First-principles data

In the lab, WSSe (P3m1) shows an optical gap of 1.9 eV (film, 1 layer, 0 K, photoluminescence). We ran HSE06 on 2H-WSSe (space group P63mc) and found that its calculated E_g is 1.29 eV.
When ordered Ge0.75Si0.25 (space group R3m) (-2% (10-10) biaxial strain) is calculated with HSE06, the calculated minimum direct band gap is 0.801 eV.
In experiments on Th5Sn3 (P63/mcm), the formation enthalpy is -510 kJ/mol (give or take 0.021, by direct synthesis calorimetry). We ran AM05 on Th5Sn3 (space group P63/mcm) (remark: doubtful: it includes the strain energy of another functional's geometry) and found that its formation enthalpy is -0.50 eV/atom.
We ran PET-OMat-S (machine-learned potential) on AgSbS2 (space group R3m) and found that its Hill shear modulus is 9.98 GPa, its modulus of elasticity (Hill average) is 28.21 GPa, its second-order elastic constant C11 is 70.50 GPa, its second-order elastic constant C12 is 33.74 GPa, its second-order elastic constant C13 is 46.50 GPa and its second-order elastic constant C33 is 118.8 GPa.